DFT results

Compound; Symmetry; Case; observed; Theory; Result
KTlSeS; Ima2, No. 46; ε_[010] = +1.5%, uniaxial; -; PBEsol; "E(ε) − E(0) 0.647 meV per atom; σ_uniaxial (tensile > 0) 0.499 GPa"
Pb3Sn2CdTe6; C2/m, No. 12; -; -; SG4; formation energy -0.3 eV per atom
PdF4 (palladium tetrafluoride); Fdd2, No. 43; +2.4% equibiaxial strain in (001), other strain components zero; -; r2SCAN+D3(BJ)-ATM; lowest optical-branch frequency at the BZ center (negative for an imaginary mode) 54.49 cm-1
GeSe2O6; P21/c, No. 14; -; band gap = 5.27 eV (powder, optical diffuse reflectance); HSE06; calculated electronic band gap 5.8 eV